Computed values

Compound, Space group, Method, Result, measured
N2O3, P212121, HSE06 hybrid DFT, calculated direct gap E_g^dir 2.68 eV, -
KAs4O6(N3), P6/mmm, HSE06 hybrid DFT, calculated direct gap E_g^dir 4.46 eV, -
K3Y3Sb4, I-43d, HSE06 hybrid DFT, calculated direct gap E_g^dir 1.44 eV, -
CsGaB2O5, C2, HSE06 hybrid DFT, calculated direct gap E_g^dir 6.32 eV, -
ThUO2N2, R-3m, HSE06 hybrid DFT, calculated direct gap E_g^dir 3.66 eV, -
Rb2La4O7, R3m, HSE06 hybrid DFT, calculated direct gap E_g^dir 4.29 eV, -
orthorhombic perovskite LaGaO3, -, HSE06 hybrid DFT, calculated direct gap E_g^dir 5.51 eV, band gap 4.4 eV (orthorhombic perovskite)
BaIBr, Pnma, HSE06 hybrid DFT, calculated direct gap E_g^dir 4.50 eV; ρ_calc 5.02 g/cm3; energy relative to the most stable decomposition products -21 meV/atom, "band gap 5.58 eV (measured exciton peak); BaIBr (Pnma): density 5.2 g/cm³ (single crystal, Eu-doped)"